Calculated properties

[r²SCAN+rVV10] tetragonal YB4 (#127): enthalpy of formation = -0.67 eV/atom [measured: formation enthalpy = -261.7 kJ/mol (UB4 type, 298 K, reaction calorimetry with Pt)]
[HSEsol] rhombohedral Li2WO4 (#148): enthalpy of formation = -2.30 eV/atom [measured: formation enthalpy = -1603 kJ/mol, or -2.373 eV/atom]
[r²SCAN0] half-Heusler HfCoSb: enthalpy of formation = -0.56 eV/atom
[revTPSS] corundum-type Mg4Ta2O9 (P-3c1): enthalpy of formation = -2.85 eV/atom
[BEEF-vdW] ThCr2Si2-type BaPd2As2: enthalpy of formation = -0.73 eV/atom
[r²SCAN, corrected for spin-orbit coupling] triclinic NaYbP2S6 (#2): enthalpy of formation = -0.99 eV/atom
[LAK] tetragonal PtHg2 (#123): enthalpy of formation = 0.16 eV/atom [measured: formation enthalpy = -5.5 kcal/mol, or -0.0795 eV/atom]
[rVV10] rock-salt BaS: enthalpy of formation = -2.24 eV/atom [measured: formation enthalpy = -465 kJ/mol, or -2.41 eV/atom (293 K)]
[DFT-LDA] tetragonal EuWO4 (#88): enthalpy of formation = -2.95 eV/atom
[revTPSS] Ti2GaN (P63/mmc): enthalpy of formation = -1.30 eV/atom
[PBE0] orthorhombic CaTaO2N (#26): enthalpy of formation = -2.51 eV/atom
[DFT (PBE)] D023 ZrAl3 (#139): enthalpy of formation = -0.49 eV/atom [measured: formation enthalpy = -206 kJ/mol (at 298 K, by solution calorimetry)]
[optB86b-vdW] Li2ZnSnSe4 (Pc): enthalpy of formation = -0.80 eV/atom
[B3LYP] B2 RuGa: enthalpy of formation = -0.31 eV/atom [measured: formation enthalpy = -70.8 kJ/mol (give or take 0.024, by direct synthesis calorimetry)]
[DFT (PBE)] LaPdBi (F-43m): enthalpy of formation = -0.99 eV/atom
[DFT (PBEsol)] RbPb2Cl5 (P21/c): enthalpy of formation = -1.43 eV/atom
[DFT (PBEsol)] hexagonal ZrCl3 (#193): enthalpy of formation = -1.83 eV/atom [measured: ZrCl3 (phase not stated): formation enthalpy = -171 kcal/mol (298 K)]
[RPA] Na2O (Fm-3m), on the r2SCAN structure: enthalpy of formation = -1.43 eV/atom [measured: formation enthalpy = -99.4 kcal/mol, or -1.44 eV/atom (anti-fluorite, 298 K)]
[HSE06 hybrid DFT] CrB-type YSi (#63): enthalpy of formation = -0.91 eV/atom [measured: formation enthalpy = -135 kJ/mol (298 K)]
[HSE06 hybrid DFT] orthorhombic CsGdHgSe3 (#63): enthalpy of formation = -1.41 eV/atom
[r²SCAN+D4] orthorhombic LuSi (#63): enthalpy of formation = -0.87 eV/atom
[r²SCAN+D4] orthorhombic Fe4O5 (#63): enthalpy of formation = -1.57 eV/atom
[r²SCAN+rVV10, corrected for spin-orbit coupling] Cs2W3O9(TeO3) (P63): enthalpy of formation = -2.22 eV/atom
[DFT-LDA] monoclinic Ca2InNbO6 (#14): enthalpy of formation = -2.98 eV/atom
[r²SCANh] Rb2Cu2TiS4 (P42/mcm): enthalpy of formation = -1.28 eV/atom
[BEEF-vdW, with its ensemble's spread] hexagonal TiB2: enthalpy of formation = -1.06 eV/atom [measured: formation enthalpy = -72 kcal/mol (298 K)]
[revPBE+D3] orthorhombic CeTe3 (#63): enthalpy of formation = -0.99 eV/atom
[MACE-MPA-0 (a learned potential that was trained on PBE), at its own relaxed structure and not DFT's] KCN (Pmmn): enthalpy of formation = -0.23 eV/atom [measured: KCN (Fm-3m): formation enthalpy = -113 kJ/mol (298 K)]
[MS2] iridarsenite (IrAs2): enthalpy of formation = -0.52 eV/atom
[B3LYP] HgIn2Te4 (I-42m): enthalpy of formation = -0.41 eV/atom
[r²SCAN+D4] cubic CeRh3 (#221): enthalpy of formation = -0.65 eV/atom
[DFT (PBEsol)] ErPt2 (Fd-3m): enthalpy of formation = -1.12 eV/atom [measured: formation enthalpy = -323.3 kJ/mol, or -1.117 eV/atom (powder, direct synthesis calorimetry)]